As measured, CoPS (pyrite-type derivative, tetragonal) has a band gap of 0.4 eV (298 K). Within HSE06, pyrite-type CoPS is found to have a calculated bandgap of 2.08 eV.
CsAlS2 (C2/c) was studied in DD-r²SCANH with spin-orbit coupling, where its calculated bandgap equals 5.98 eV.
wolframite-type ZnWO₄ was studied in GW (G0W0 from r²SCAN), where its calculated bandgap equals 4.58 eV.
Within GW (G0W0 from r²SCAN), Na₂CdO₂ (Pbcn) is found to have a calculated bandgap of 2.89 eV.
Within r2SCAN, MgMoO4·H2O (P-1) is found to have a calculated bandgap of 4.58 eV.
Experiment gives NbO2F (alloy, Pm-3m) a band gap of 3.29 eV (UV-vis diffuse reflectance). NbO₂F (Cc) was studied in r²SCAN+rVV10, where its calculated bandgap equals 2.96 eV.
Sr₂Pb (Pnma) was studied in HSE06, where its calculated bandgap equals 0.28 eV.
Measurements on Hf0.5Ti0.5O2 (orthorhombic, Pbcn) find an optical gap of 3.42 eV (nanostructure, nanocrystalline sputtered film, allowed indirect transition, optical transmission). ordered Hf₀.₅Ti₀.₅O₂ (Pnc2) was studied in r2SCAN, where its calculated bandgap equals 3.61 eV.
NaAgSe (Pca2₁) was studied in HSE06, where its calculated bandgap equals 1.44 eV.
SnPo (Pnma) was studied in vdW-DF-cx, where its calculated bandgap equals 0.00 eV.
Within HSE06, MgAl₂C₂ (P6₃/mmc) is found to have a calculated bandgap of 0.85 eV.
Si₃P₂ (C2/m) was studied in DD-r²SCANH, where its calculated bandgap equals 0.64 eV.
ScTeCl (C2/m) was studied in HSE06, where its calculated bandgap equals 1.82 eV.
Within HSE06, SrAgBi (P6₃/mmc) is found to have a calculated bandgap of 0.00 eV.
Ti₄ON₃ (R3̄m) was studied in r2SCAN, where its calculated bandgap equals 0.00 eV.
AlRhO3 (C2/m) was studied in HSE06, where its calculated bandgap equals 3.38 eV.